Simulation summary

elpasolite Cs₂KCrF₆ / PBEsol+U / atomic volume: 18 Å3/atom [measured: volume = 18.25 Å³/atom (diffraction)]
CaHfNP (R3m) / PBE / theoretical bandgap: 0.0 eV
(010) Mg₂ZnSi₃N₆ surface (Cm), 13.8 Å film / HSE06@PBE / CBM depth below vacuum: 3.0 eV
BaSrTi₂O₆ (Amm2), oxygen-site fluorine (F(O)) (site 2 of 4), 8.33% F / PBEsol (remark: doubtful) / total magnetization of the cell: 0.249 Bohr magnetons / maximum local spin moment: 0.053 Bohr magnetons
AgIn2, (101) film, about 9 Å thick, with Au for the outermost In / PBE / electron work function: 3.9 eV
ZrTaNb₄N₆ (Cm) / PET-MAD-S 1.6 (machine-learned potential) / Hill-averaged shear modulus G_H: 205.7 GPa / isotropic Young's modulus in the Voigt–Reuss–Hill (VRH) scheme: 485.2 GPa / maximum phonon frequency at Γ (simulation cell): 589.3 cm^-1 / excess enthalpy over a mechanical mixture of Amm2 TaNb₂N₃ and Amm2 ZrNb₂N₃: -8.848 meV atom⁻¹ / Poisson's ratio ν_H in the Hill approximation: 0.179 / v_L (polycrystal): 7.635 km/s
Zn₂Ti₃O₈ (R3̄m) / TPSS / theoretical bandgap: 2.2 eV
(110) zinc blende ZnS surface (F4̄3m), 11.4 Å film / HSE06@PBE / theoretical smallest valence-to-conduction band gap at the same k-point: 3.592 eV [measured: bulk ZnS (β, F-43m): band gap = 3.54 eV (300 K)]